DFT results

crystal & space group & system & method & remark & result & measured \\
\hline
HfTaPt$_{10}$ & C2/m & biaxially strained by -1% in the (001) plane & r²SCAN & - & volume 15.6 Å³ per atom & - \\
SrPbN2 & I-42d & - & GW (G₀W₀@HSE06) & - & calculated band gap 1.33 eV & - \\
NaAgO$_{2}$ & C2/c & - & AM05 & - & mean electronic relative permittivity 4.875; long-wavelength refractive index (mean over directions) 2.208 & - \\
AgNdNi4 & F-43m, No. 216 & - & LDA+U & - & calculated band gap 0.00 eV & - \\
BaGe2PdSi & I4mm, No. 107 & - & r²SCAN & - & resistivity from phonons at 300 K (in the basal plane) 18.17 μΩ cm; resistivity from phonons at 300 K (along c) 32.67 μΩ cm; electron-phonon coupling constant λ 0.523; electrons' mean free path at 300 K 7.510 nm & - \\
ordered AlP$_{0.5}$Sb$_{0.5}$ & Pmn2$_{1}$ & - & PET-OMAD-S (machine-learned potential) & - & volume 24.3 Å³ per atom & - \\
fluorite calcium fluoride & - & +3.38% shear deformation between [001] and [110] & HSE & - & calculated smallest direct gap 9.697 eV & unstrained CaF2 (Fm-3m): smallest direct gap = 12.1 eV (far-UV reflectance) \\
InGaSSe$_{2}$ & Cc & biaxially strained by -1.5% in the (010) plane & r²SCAN & - & longest distance from Ga to its first shell of neighbours 2.450 Å; strain normal to the (010) plane 0.611 % & - \\
CaC$_{4}$Se$_{4}$ & I4$_{1}$/amd & - & DFT-LDA & doubtful & mean electron mass 0.63 electron masses & - \\
Cs$_{2}$PuCl$_{6}$ (dicesium plutonium hexachloride) & P$\bar{3}$m1 & - & LDA+U & - & largest spin moment on one atom 4.001 μB & - \\
Mg$_{2}$Pd$_{2}$Al & Immm & - & GGA-PBEsol & - & lowest optical phonon at the zone centre (negative if imaginary) 83.51 cm⁻¹ & - \\
ordered Na$_{2}$InP$_{0.5}$Sb$_{0.5}$ & Amm2 & - & MS1 & - & density of states within about 0.2 eV of the Fermi level 0.502 states/eV per atom & - \\